{"compound": "InAgLa4", "space_group": "P4/mmm", "method": "r2SCAN", "net magnetic moment [μB/atom]": 0.0}
{"compound": "Eu2Rh5B4", "space_group": "Fmmm", "method": "r2SCAN", "field gradient Vzz (Eu) [×10²¹ V/m²]": -17.0, "field gradient's asymmetry (Eu)": 0.90, "quadrupole coupling size (Eu) [MHz]": 371, "highest NQR line (Eu) [MHz]": 99.9, "field gradient Vzz (B) [×10²¹ V/m²]": 0.66, "field gradient's asymmetry (B)": 0.72}
{"compound": "C3H13CaO11P", "space_group": "P21", "method": "r²SCAN+rVV10", "elastic constant (C46) [GPa]": -0.4}
{"compound": "In8Mg", "space_group": "I4/mmm", "method": "r2SCAN", "remark": "metallic, and in good metals electrons carry most of the heat", "bulk over shear modulus": 7.52, "longitudinal sound speed [km/s]": 2.75, "transverse sound speed [km/s]": 0.92, "mean sound speed [km/s]": 1.05, "Debye temperature [K]": 106, "minimum lattice thermal conductivity [W/(m K)]": 0.30}
{"compound": "Al2MgSe4", "space_group": "I-4", "method": "r²SCAN+rVV10", "formation energy [eV/atom]": -1.2}
{"compound": "NiBaN3", "space_group": "C2/m", "method": "r2SCAN", "formation energy [eV/atom]": -0.4}
{"compound": "C3H4FeO5", "space_group": "Pc", "method": "HSE06", "sizes of the largest moments within atomic spheres (Fe) [μB]": 3.50}
{"compound": "Ag3BaSi", "space_group": "I4mm", "method": "r2SCAN", "formation energy [eV/atom]": -0.2}
{"compound": "MnB4 (manganese tetraboride)", "space_group": "Pnnm", "observed": "MnB4 (monoclinic, P21/c): Debye temperature = 1095 K (calorimetric, thermal-relaxation calorimetry)", "method": "r2SCAN", "remark": "metallic, and in good metals electrons carry most of the heat", "electronic thermal conductivity by Wiedemann Franz at 300 K (PBEsol) [W/(m K)]": 20, "bulk over shear modulus": 1.06, "longitudinal sound speed [km/s]": 11.8, "transverse sound speed [km/s]": 7.63, "mean sound speed [km/s]": 8.37, "Debye temperature [K]": 1291, "minimum lattice thermal conductivity [W/(m K)]": 4.0}
{"compound": "Co2TbB2", "space_group": "I4/mmm", "method": "r2SCAN", "resistivity times mean free path along worst axis [×10⁻¹⁶ Ω m²]": 19.1}
{"compound": "Cr2Sr3O8", "space_group": "P1", "method": "r²SCAN+U", "effective density of valence states at 300 K [per cm³]": 2.1e+20, "distance to the next valence band of its spin [eV]": 0.13, "distance to the valence top of the other spin [eV]": 2.31}
{"compound": "CrSbS3 (chromium antimony trisulfide)", "space_group": "P21/m", "method": "r²SCAN+rVV10", "bulk over shear modulus": 1.84, "longitudinal sound speed [km/s]": 3.98, "transverse sound speed [km/s]": 2.23, "mean sound speed [km/s]": 2.49, "Debye temperature [K]": 267, "minimum lattice thermal conductivity [W/(m K)]": 0.61}
{"compound": "PrNaGeS4", "space_group": "P21/m", "method": "r2SCAN", "formation energy [eV/atom]": -1.4}
{"compound": "Ba5Ge3", "space_group": "P4/ncc", "method": "r2SCAN", "states at the Fermi level [per eV per atom]": 0.17}
{"compound": "gibbsite (alumina trihydrate)", "observed": "volume = 7.54 Å³/atom (diffraction)", "method": "r²SCAN+rVV10", "volume [Å³/atom]": 7}
{"compound": "AuCuY2Ge2", "space_group": "P3m1", "method": "r2SCAN", "theoretical band gap with spin-orbit coupling [eV]": 0.00}